We ran mBEEF on ordered WS1.5Se0.5 (Imm2) and found that its mean density of states in a window of roughly ±0.4 eV centred on E_F is 0.413 states/eV per atom.

When CsRb2LaI6 (R3) is calculated with mBEEF, the atomic volume is 57.5 Å3/atom.

When AgGa4AlSe8 (P-42m) is calculated with CAM-B3LYP, the calculated lowest direct bandgap is 4.261 eV.

We ran r2SCAN on D019 WCo3 (under uniaxial strain of -3% in the [0001] direction) and found that its mean ε_trans is 0.588 %.

We ran PET-OMAD-S (machine-learned potential) on SrPt2ZnIn (I-4m2) and found that its atomic volume is 21.0 Å3/atom.

When SrCaZnTeO6 (Cm) is calculated with HSEsol+SOC, the electron effective mass is 0.39 m₀.

When RuGa2 (Fddd) is calculated with rev-vdW-DF2 (remark: without LO-TO splitting), the ω_max(Γ) is 290 cm⁻¹.

When SrPdMg (P-6m2) is calculated with r2SCAN+SOC, the mean density of states in a window of roughly ±0.2 eV centred on E_F is 0.420 states/eV per atom and the mean magnitude of the group velocity on the Fermi surface is 6.756 10⁵ m/s.

We ran PBEsol on AlN (biaxially strained by -3.6% in the (10-10) plane) (remark: without LO-TO splitting) and found that its ω_max(Γ) is 755 cm⁻¹. As measured, AlN (F-43m) has a highest zone-centre phonon of 646 cm⁻¹ (film, infrared spectroscopic ellipsometry).

When Ti4Cu (I4/mmm) is calculated with r2SCAN, the mean density of states in a window of roughly ±0.2 eV centred on E_F is 1.095 states/eV per atom, the orientationally averaged unscreened plasma frequency is 2.950 eV, the intraband plasma frequency ω_p (E ∥ ab) is 3.035 eV, the intraband plasma frequency ω_p (E ∥ c) is 2.773 eV, the bulk resistivity × MFP, directional mean is 13.29 10⁻¹⁶ Ω m² and the resistivity–mean free path product in the basal plane is 12.84 10⁻¹⁶ Ω m².

When BaSiClF5 (I4mm) is calculated with r2SCAN, the calculated energy band gap is 6.12 eV.

We ran rev-vdW-DF2 on ε-InSe (P-6m2) (+2.4% biaxial strain in the (0001) plane) (remark: without LO-TO splitting) and found that its ω_max(Γ) is 210 cm⁻¹. In the lab, unstrained InSe (P-6m2) shows a highest zone-centre phonon of 226 cm⁻¹ (Raman scattering).

We ran optB88-vdW on ordered In2S0.5Se2.5 (C2/m) and found that its mean density of states in a window of roughly ±0.2 eV centred on E_F is 0.113 states/eV per atom.

We ran LDA on Hf4Si2CN (P-3m1) (remark: doubtful: it includes the strain energy of another functional's geometry) and found that its ΔH_f is -1.20 eV atom⁻¹.

We ran HSE03 on As4SeS3Br4 (Cm) and found that its calculated energy band gap is 1.87 eV.

We ran r2SCAN on IrPTe (P213) and found that its elastic stiffness constant C44 is 95.45 GPa, its Poisson's ratio (Voigt–Reuss–Hill average) is 0.224, its aggregate compressional wave velocity V_P is 5.538 km/s, its transverse wave speed c_T in a polycrystalline solid is 3.303 km/s and its Debye temperature derived from elastic moduli is 410.9 K.

When BaSrMgAs2 (Cmc21) is calculated with r2SCAN, the calculated lowest direct bandgap is 1.498 eV.

We ran HISS on Zn3Al (C2/m) and found that its mean density of states in a window of roughly ±0.2 eV centred on E_F is 0.244 states/eV per atom and its mean magnitude of the group velocity on the Fermi surface is 15.14 10⁵ m/s.

When CTi2 (P-3m1) is calculated with PBEsol, the calculated energy band gap is 0.00 eV.

When GaAl3BP5 (R3m) (under biaxial strain of +2% in the (0001) plane, other dimensions fixed) is calculated with HSE06, the calculated lowest direct bandgap is 1.531 eV.

When rhombohedral Bi (biaxially strained by +1.6% in the (11-20) plane) is calculated with r2SCAN, the unit cell dimension a is 4.578 Å, the c is 12.56 Å, the density is 9.255 g/cc, the mean NN distance is 3.074 Å, the shortest Bi nearest-neighbour distance is 3.074 Å and the longest Bi–X distance (X = first-shell neighbor) is 3.728 Å. Experiment gives unstrained Bi (R-3m) a density of 9.78 g/cm³. Experiment gives unstrained Bi (trigonal, R-3m) a = 4.55, c = 11.86 Å.

We ran HSE06+BSE on GeS2 (P3121) (biaxially strained by -0.75% in the (0001) plane) and found that its binding energy of the first direct exciton is 0.360 eV, its spectral position of the lowest-energy bright exciton is 2.740 eV and its BSE refractive index at 589 nm is 2.807. Experiment gives unstrained GeS2 (amorphous) a refractive index of 2.1635 (at 532 nm).

We ran PBEsol on GdCuMnGe2 (I-4m2) and found that its lowest q = 0 optical phonon frequency ν_opt (minus sign if imaginary) is 103.8 cm⁻¹.

We ran r2SCAN on Sc3Ru2Cu (P4/mmm) (on the lattice of Ti3Ru2Cu) and found that its resistivity ρ at 300 K is 7.5 μΩ cm.